First-principles data

hybrid DFT (HSE06) run on monoclinic Cd2Zn4STe2Se3 (space group Cm, No. 8), (001) biaxial strain, ε = -3% finished: unit-cell parameter a = 21.19 Å, lattice parameter b = 4.086 Å, c-axis length = 7.397 Å, calculated density = 5.521 g/cm³, average nearest-neighbor distance = 2.467 Å, shortest S nearest-neighbour distance = 2.314 Å
rev-vdW-DF2 run on tetragonal CO2 (space group P42/mnm, No. 136), under 2 GPa (remark: without LO-TO splitting) finished: highest phonon wavenumber at q = 0 (without LO–TO splitting) = 2276 cm⁻¹; vs experimental value: CO2 (alpha-CO2 (cubic), Pa-3): highest zone-centre phonon 2344 cm⁻¹ (film, 65 K, infrared transmission spectroscopy)
hybrid DFT (HSE06) run on cubic Cs2LiBiCl6 (space group Fm-3m, No. 225), with the lattice vectors of Cs2LiInCl6 finished: theoretical smallest direct gap = 4.993 eV, shear modulus (VRH average) = 14.11 GPa, E_Hill = 36.59 GPa, second-order elastic constant C11 = 48.15 GPa, second-order elastic constant C12 = 20.95 GPa, second-order elastic constant C44 = 14.45 GPa
N12-SX run on trigonal In2Al4P5Sb (space group P3m1, No. 156), (10-10) biaxial strain, ε = +1.5% finished: theoretical smallest direct gap = 1.228 eV